Computed values

formula	space group	case	measured	functional	remark	result
Ba₂O₆TiZr	#123	ε_[110] = +2%, uniaxial	-	DFT (LDA)	-	strain energy per atom 4.181 meV atom⁻¹; tension-positive uniaxial stress 5.237 GPa
ferroelectric orthorhombic zirconium(IV) oxide	-	(001) plane strained biaxially by +0.5%	unstrained ZrO2 (Pca21): volume = 11.28 Å³/atom (diffraction)	PET-OMAD-S (machine-learned potential)	-	average volume per atom 11.3 Å³ per atom
Ga8Te3Se3S2	P3m1	-	-	vdW-DF-cx	doubtful: the gap is so narrow that the bands may be inverted	hole effective mass mh* harmonically averaged over directions 0.191 m_0
Bi₂Fe₃O₉Sb	#12	-	-	DFT (r2SCAN)	-	max. atomic spin moment ms 4.030 μB